Calculated properties

formula; space group; method; remark; theoretical band-gap energy [eV]; measured
hexagonal NbP; P6̄m2, no. 187; r²SCAN+rVV10; -; 0.00; NbP (I41md): band gap 0 eV (a metal, no gap)
P3O7; Pnma; r²SCAN; -; 5.29; -
rhombohedral PdCoMgO₃; R3m, no. 160; r²SCAN+U; -; 0.00; -
monoclinic Ti₃PdO₈; P2/m, no. 10; HSE; -; 1.57; -
tetragonal Be₂SiSe₄; I4̄, no. 82; HSE; -; 2.82; -
monoclinic W₅Nb₃Mg₂; P2₁/m, no. 11; r²SCAN; -; 0.00; -
orthorhombic ZnNa₂H₂O; Cmc2₁, no. 36; HSE; -; 4.33; -
trigonal AlGeSe; P3̄m1, no. 164; evGW0; -; 1.52; -
trigonal Cr₂Ga₂NaO₄; P3̄m1, no. 164; r²SCAN+U; -; 0.00; -
tetragonal Mn₂NdSi₂; I4/mmm, no. 139; r²SCAN; 4f levels left out; 0.00; -
Be4As2S; I-4m2; HSE; -; 1.49; -
orthorhombic SnIr₅ScB₃; Pmc2₁, no. 26; r²SCAN; -; 0.00; -